compound & space group & system & measured & method & volume [Å³ per atom] \\
\hline
GeSn$_6$ & P4/mmm, tetragonal & - & - & r2SCAN meta-GGA & 27.2 \\
KSrAs & P4/nmm & - & - & r2SCAN meta-GGA & 38.1 \\
BiFeNi$_2$ & P$\bar{1}$, triclinic & - & - & r2SCAN+rVV10 & 16.7 \\
CoMoNi$_2$O$_6$ & R3, rhombohedral & - & - & r2SCAN+U & 10.3 \\
CsCuF$_4$ & C2/c, monoclinic & - & - & r2SCAN+U & 16.8 \\
FeGa$_8$Tb$_2$ & P4/mmm, tetragonal & - & - & r2SCAN meta-GGA & 18.0 \\
AlCo$_2$InO$_6$ & Pnma, orthorhombic & no spin & - & r2SCAN+U & 9.3 \\
La$_3$SbSi$_3$ & C2/m, monoclinic & - & - & r2SCAN meta-GGA & 28.1 \\
bismuth indate & Pbam, orthorhombic & - & BiInO3 (Pna21): volume 13.99 Å³/atom (diffraction) & r2SCAN meta-GGA & 14.3 \\
Mn$_2$Nb$_{20}$O$_{17}$ & I4/mmm, tetragonal & - & - & r2SCAN meta-GGA & 13.2 \\
C$_2$N$_7$NbTa$_2$Zr$_6$ & R3m, rhombohedral & - & - & r2SCAN meta-GGA & 11.7 \\
LiN$_4$Si$_3$ & Cmc2$_1$, orthorhombic & - & - & r2SCAN meta-GGA & 10.5 \\
MgN$_4$WZr & P$\bar{1}$, triclinic & no spin & - & r2SCAN meta-GGA & 12.4 \\
Tl4SiO4 & P213 & - & - & r2SCAN meta-GGA & 21.2 \\
disilver tungstate & Pnnm, orthorhombic & - & - & HSE06 hybrid DFT & 14.3 \\
Ag$_3$ScTe$_5$Zr & C222$_1$, orthorhombic & - & - & r2SCAN+rVV10 & 26.1 \\